DFT results

formula & symmetry & case & experiment & functional & remark & V/N [Å3/atom] \\
\hline
MoW$_{2}$GeSi$_{5}$ & Cm & - & - & MACE-MPA-0 (machine-learned potential) & - & 13.8 \\
ZrSiO$_{4}$ & Cmmm & - & ZrSiO4 (I41/amd): volume 10.93 Å³/atom (diffraction) & PBEsol+U & - & 10.3 \\
BiSbTe$_{3}$ & Cm & - & - & PBE+D3(BJ) & - & 32.5 \\
AgAsO$_{3}$ & R3m & - & AgAsO3 (Pca21): volume 13.57 Å³/atom (diffraction) & PBE & doubtful: it relaxed to a cell whose proportions differ from the given one's by over 8% & 17.0 \\
Ta$_{3}$ZrSi$_{4}$C$_{8}$ & I$\bar{4}$m2 & - & - & PET-OMAD-S (machine-learned potential) & - & 12.4 \\
Cu3Au-type Ni$_{3}$Mn & - & - & volume 11.60 Å³/atom (diffraction) & PET-OMat-S (machine-learned potential) & - & 11.2 \\
beta-Sn$_{3}$N$_{4}$ & - & uniaxially strained by +3% along [0001] & - & PBE & - & 17.4 \\
Si$_{5}$C$_{4}$Ge & Cm & uniaxially strained by +1% along [100] & - & PBEsol & - & 12.0 \\
TaC & P6$_{3}$/mmc & - & TaC (Fm-3m): volume 11.04 Å³/atom (diffraction) & revPBE & - & 13.3 \\
RuBr$_{3}$ & P6$_{3}$/mcm & - & volume 26.69 Å³/atom (293 K, diffraction) & PBE+D3(BJ) & - & 25.9 \\
NbTa$_{2}$HfSi$_{4}$ & Pmm2 & - & - & r2SCAN & - & 16.3 \\
CdHgTe2 & P3m1 & +0.5% uniaxial strain along [11-20] & - & PET-OMAD-S (machine-learned potential) & - & 34.5 \\
In$_{2}$O$_{3}$ & P$\bar{4}$2$_{1}$c & - & In2O3 (R-3c): volume 12.61 Å³/atom (diffraction) & MACE-MPA-0 (machine-learned potential) & - & 16.1 \\
orthorhombic PbCl$_{2}$ & - & +3% equibiaxial strain in (001) & unstrained PbCl2 (Pnma): volume 25.91 Å³/atom (diffraction) & PET-OMat-S (machine-learned potential) & - & 29.0 \\
MoWS$_{2}$Te$_{2}$ & P3m1 & -1% equibiaxial strain in (0001) & - & PBE+D3(BJ) & - & 20.1 \\
Ba$_{2}$Si$_{3}$Ge & C2 & - & - & SevenNet-0 (machine-learned potential) & - & 26.9 \\